With PBEsol, we obtain for C₃H₁₂GaN (R3m) a calculated smallest valence-to-conduction band gap at the same k-point of 5.514 eV.
With SevenNet-0 (machine-learned potential), we obtain for AlCoNiSi₂ (Cm) an energy difference ΔE with respect to the P2/c ordered configuration of 0.067 meV/atom.
With PET-MAD-S 1.6 (machine-learned potential), we obtain for HfIn₅Ir (P4/mmm) a ΔH_f of -0.24 eV/atom.
With r²SCAN, we obtain for Te₄Ti₃ (R3̄) a compression modulus of 32 GPa.
With HSE06, we obtain for Al₅B₂P₇ (R3m) a calculated smallest valence-to-conduction band gap at the same k-point of 1.981 eV.
Calculations on AlNi₃Pd₃Ti₅ (Imm2) (at a pressure of 9 GPa) with EAM (force field) (remark: doubtful: it relaxed to a cell whose proportions differ from the given one's by over 8%) yield a V/N of 14.5 Å³ per atom.
Calculations on AlB2-type B₂Cr ((0001) in-plane biaxial strain of +3%, no out-of-plane cell relaxation) with PBEsol+SOC yield a density of states within about 0.2 eV of the Fermi energy of 0.969 states/eV per atom, a maximum local spin moment of 0.711 μB and a largest single-atom μ_orb (magnitude) of 0.023 μB. When unstrained B2Cr (hexagonal C32 (AlB2-type), P6/mmm) is measured, the ordered moment is 0.5 μB (single crystal, for Cr, neutron scattering).
With r2SCAN+D3(BJ), we obtain for MoS₂Se₂Te₂W₂ (P3m1) ((0001) in-plane biaxial strain of +1.5%) a strain energy of 6.484 meV/atom and a mean in-plane normal stress in the tension-positive convention of 3.208 GPa.